{"formula": "AlSc₃", "sg": "#194", "xc": "PBEsol", "remark": "the magnetic order is undecided", "largest local moment [μ_B]": 0.06, "net magnetization [T]": 0.04, "absolute spin polarisation at the Fermi level [%]": 6, "ferromagnetic stabilization energy relative to the lowest competing magnetic order [meV per magnetic atom]": 0.0}
{"formula": "Y11Mg9Cu4", "sg": "Cmmm", "xc": "r²SCAN", "remark": "the magnetic order is undecided", "largest local moment [μ_B]": 0.16, "net magnetization [T]": 0.00, "absolute spin polarisation at the Fermi level [%]": 0.00, "ferromagnetic stabilization energy relative to the lowest competing magnetic order [meV per magnetic atom]": 0.0}
{"formula": "Sr2MnSbO6", "sg": "I4/m", "xc": "r²SCAN+U", "largest local moment [μ_B]": 3.34, "net magnetization [T]": 0.37, "ferromagnetic stabilization energy relative to the lowest competing magnetic order [meV per magnetic atom]": 8.4}
{"formula": "Ni₂RuTa", "sg": "#63", "xc": "r²SCAN", "largest local moment [μ_B]": 0.33, "net magnetization [T]": 0.17, "absolute spin polarisation at the Fermi level [%]": 46, "ferromagnetic stabilization energy relative to the lowest competing magnetic order [meV per magnetic atom]": 4}
{"formula": "Dy₅Zn₃", "sg": "#123", "xc": "r²SCAN", "remark": "4f moments left out; the magnetic order is undecided", "largest local moment [μ_B]": 0.14, "net magnetization [T]": 0.07, "absolute spin polarisation at the Fermi level [%]": 0.00, "ferromagnetic stabilization energy relative to the lowest competing magnetic order [meV per magnetic atom]": 2}
{"formula": "CrRhTi₂", "sg": "#123", "xc": "r²SCAN", "remark": "the magnetic order is undecided", "largest local moment [μ_B]": 1.62, "net magnetization [T]": 0.17, "absolute spin polarisation at the Fermi level [%]": 60, "ferromagnetic stabilization energy relative to the lowest competing magnetic order [meV per magnetic atom]": -1}
{"formula": "Co6Si2B", "sg": "P-62m", "xc": "r²SCAN", "largest local moment [μ_B]": 1.47, "net magnetization [T]": 0.00, "absolute spin polarisation at the Fermi level [%]": 0.00, "ferromagnetic stabilization energy relative to the lowest competing magnetic order [meV per magnetic atom]": -7}
{"formula": "Al₂Fe₃Th", "sg": "#191", "xc": "r²SCAN", "largest local moment [μ_B]": 2.60, "net magnetization [T]": 0.00, "absolute spin polarisation at the Fermi level [%]": 0.00, "ferromagnetic stabilization energy relative to the lowest competing magnetic order [meV per magnetic atom]": -75}
{"formula": "FeZn", "sg": "#129", "xc": "r²SCAN", "largest local moment [μ_B]": 2.75, "net magnetization [T]": 0.00, "absolute spin polarisation at the Fermi level [%]": 0.00, "ferromagnetic stabilization energy relative to the lowest competing magnetic order [meV per magnetic atom]": -55}
{"formula": "LiN₃V₂", "sg": "#63", "xc": "r²SCAN", "remark": "the magnetic order is undecided", "largest local moment [μ_B]": 0.41, "net magnetization [T]": 0.00, "absolute spin polarisation at the Fermi level [%]": 0.00, "ferromagnetic stabilization energy relative to the lowest competing magnetic order [meV per magnetic atom]": -3}
{"formula": "TiV6W5", "sg": "Immm", "xc": "r²SCAN", "remark": "the magnetic order is undecided", "largest local moment [μ_B]": 0.27, "net magnetization [T]": 0.06, "absolute spin polarisation at the Fermi level [%]": 7, "ferromagnetic stabilization energy relative to the lowest competing magnetic order [meV per magnetic atom]": 0.0}
{"formula": "ClF₄₇Mn₂₄", "sg": "#1", "xc": "r²SCAN+U", "largest local moment [μ_B]": 4.27, "net magnetization [T]": 0.00, "ferromagnetic stabilization energy relative to the lowest competing magnetic order [meV per magnetic atom]": -18}
{"formula": "Ag₇Cr₈CuS₃₂Zr₈", "sg": "#42", "xc": "r²SCAN", "largest local moment [μ_B]": 2.78, "net magnetization [T]": 0.00, "ferromagnetic stabilization energy relative to the lowest competing magnetic order [meV per magnetic atom]": -9}
{"formula": "GaIr₃Pu₂", "sg": "#166", "xc": "r²SCAN", "remark": "the magnetic order is undecided", "largest local moment [μ_B]": 4.78, "net magnetization [T]": 1.07, "absolute spin polarisation at the Fermi level [%]": 75}
{"formula": "FeMn₃", "sg": "#47", "xc": "r²SCAN", "largest local moment [μ_B]": 3.63, "net magnetization [T]": 1.22, "absolute spin polarisation at the Fermi level [%]": 34}
{"formula": "Cr₃Mn₂O₁₂", "sg": "#14", "xc": "r²SCAN+U", "largest local moment [μ_B]": 3.23, "net magnetization [T]": 0.00, "ferromagnetic stabilization energy relative to the lowest competing magnetic order [meV per magnetic atom]": -4}
{"formula": "GeO₅PV", "sg": "#2", "xc": "r²SCAN+U", "largest local moment [μ_B]": 1.54, "net magnetization [T]": 0.00, "ferromagnetic stabilization energy relative to the lowest competing magnetic order [meV per magnetic atom]": -1}
{"formula": "FeGeMn₄", "sg": "#8", "xc": "r²SCAN", "largest local moment [μ_B]": 3.37, "net magnetization [T]": 0.00, "absolute spin polarisation at the Fermi level [%]": 0.00, "ferromagnetic stabilization energy relative to the lowest competing magnetic order [meV per magnetic atom]": -148}
{"formula": "Ge₃Nb₄V", "sg": "#140", "xc": "r²SCAN", "largest local moment [μ_B]": 0.95, "net magnetization [T]": 0.00, "absolute spin polarisation at the Fermi level [%]": 0.00, "ferromagnetic stabilization energy relative to the lowest competing magnetic order [meV per magnetic atom]": -17}
{"formula": "C₃Cr₂Nb₂", "sg": "#12", "xc": "r²SCAN", "largest local moment [μ_B]": 1.20, "net magnetization [T]": 0.00, "absolute spin polarisation at the Fermi level [%]": 0.00, "ferromagnetic stabilization energy relative to the lowest competing magnetic order [meV per magnetic atom]": -45}
{"formula": "ordered CaLaFeSn₀.₈₇₅Ge₀.₁₂₅O₆", "sg": "#1", "xc": "r²SCAN+U", "largest local moment [μ_B]": 4.02, "net magnetization [T]": 0.00, "ferromagnetic stabilization energy relative to the lowest competing magnetic order [meV per magnetic atom]": -21}
{"formula": "Ba₇O₃₂ScW₈", "sg": "#82", "xc": "B3LYP", "remark": "the magnetic order is undecided", "largest local moment [μ_B]": 0.68, "net magnetization [T]": 0.01}
{"formula": "Co16SiO3(CO3)15", "sg": "R32", "xc": "r²SCAN+U", "largest local moment [μ_B]": 2.64, "net magnetization [T]": 0.00, "ferromagnetic stabilization energy relative to the lowest competing magnetic order [meV per magnetic atom]": -7}
{"formula": "triclinic copper tungstate", "xc": "r²SCAN+U+rVV10", "largest local moment [μ_B]": 0.74, "net magnetization [T]": 0.00, "ferromagnetic stabilization energy relative to the lowest competing magnetic order [meV per magnetic atom]": -9, "measured": "ordered moment = 0.67 μB (triclinic cuproscheelite, for Cu)"}
{"formula": "Gd₃In", "sg": "#221", "xc": "r²SCAN", "largest local moment [μ_B]": 7.54, "net magnetization [T]": 2.32, "absolute spin polarisation at the Fermi level [%]": 34, "ferromagnetic stabilization energy relative to the lowest competing magnetic order [meV per magnetic atom]": 30}
{"formula": "spinel cobalt chromite", "sg": "#227", "xc": "r²SCAN+U", "largest local moment [μ_B]": 2.48, "net magnetization [T]": 0.48, "ferromagnetic stabilization energy relative to the lowest competing magnetic order [meV per magnetic atom]": -50, "measured": "saturation moment per atom = 0.0257 μB (spinel, 0 K)"}
{"formula": "CePdAs", "sg": "P63/mmc", "xc": "r²SCAN+rVV10", "remark": "the magnetic order is undecided", "largest local moment [μ_B]": 1.00, "net magnetization [T]": 0.18, "absolute spin polarisation at the Fermi level [%]": 79, "ferromagnetic stabilization energy relative to the lowest competing magnetic order [meV per magnetic atom]": 1}
{"formula": "Al₈FeIn₃Sb₁₂", "sg": "#1", "xc": "r²SCAN+rVV10", "largest local moment [μ_B]": 3.51, "net magnetization [T]": 0.00, "ferromagnetic stabilization energy relative to the lowest competing magnetic order [meV per magnetic atom]": -40}
{"formula": "Ag16Hg8Sn7WSe8S24", "sg": "Cm", "xc": "r²SCAN+rVV10", "remark": "the magnetic order is undecided", "largest local moment [μ_B]": 0.23, "net magnetization [T]": 0.00, "absolute spin polarisation at the Fermi level [%]": 54, "ferromagnetic stabilization energy relative to the lowest competing magnetic order [meV per magnetic atom]": 0.0}
{"formula": "Al₂CuV", "sg": "#123", "xc": "r²SCAN+rVV10", "remark": "the magnetic order is undecided", "largest local moment [μ_B]": 0.39, "net magnetization [T]": 0.00, "absolute spin polarisation at the Fermi level [%]": 0.00, "ferromagnetic stabilization energy relative to the lowest competing magnetic order [meV per magnetic atom]": -3}
{"formula": "AlIr₇O₄₈Sr₂₄", "sg": "#1", "xc": "r²SCAN", "remark": "the magnetic order is undecided", "largest local moment [μ_B]": 1.17, "net magnetization [T]": 0.00, "absolute spin polarisation at the Fermi level [%]": 0.00, "ferromagnetic stabilization energy relative to the lowest competing magnetic order [meV per magnetic atom]": -12}
{"formula": "Gd3MoO7", "sg": "P212121", "xc": "r²SCAN+U", "largest local moment [μ_B]": 6.86, "net magnetization [T]": 0.00, "ferromagnetic stabilization energy relative to the lowest competing magnetic order [meV per magnetic atom]": -3}